scheelite hafnium germanate by PBE => volume 10.6 Å³/atom [measured: volume 10.34 Å³/atom (diffraction)]
AlB2Mn2Rh5 in P4/mbm, tetragonal by r2SCAN => density 9.00 g/cm³, cohesive energy 5.63 eV/atom, states at Fermi level 0.282 per eV per atom
TiCl3 in Fddd by r2SCAN+U+rVV10 => formation energy -1.90 eV/atom [measured: TiCl3 (phase not stated): formation enthalpy -172.3 kcal/mol (298 K, reduction equilibria)]
Sr3ZnPtO6 in R-3c by r2SCAN => density 6.87 g/cm³, energy above competing phases -29 meV/atom, cohesive energy 4.94 eV/atom
Si2N2H3Cl13 in P1 by r2SCAN+rVV10 => formation energy -0.78 eV/atom
Ac3I5Te2 in P2_1/m, monoclinic by r2SCAN+D4 (remark: the crystal is unstable) => energy to give off solid I 1.07 eV per atom
Co3Sc2Si5 in C2/c, monoclinic by r2SCAN => density 4.99 g/cm³, energy above competing phases -20 meV/atom, cohesive energy 5.24 eV/atom, states at Fermi level 0.28 per eV per atom
TiTaSi in P4/nmm by r2SCAN => volume 15.5 Å³/atom
B1 yttrium nitride by HSE06 => magnetic moment 0.00 μB/atom
molybdenum trifluoride (MoF3) in Pm-3m, cubic by r2SCAN+U => density 3.66 g/cm³, energy above competing phases 28 meV/atom [measured: MoF3 (hexagonal, R-3c): density 4.64 g/cm³ (298 K)]
EuH6Rh2Th in Fm-3m, cubic by r2SCAN => bulk modulus 129 GPa
Lu2S4Sn in Fd-3m, cubic by r2SCAN => density 5.40 g/cm³, energy above competing phases 76 meV/atom, cohesive energy 5.12 eV/atom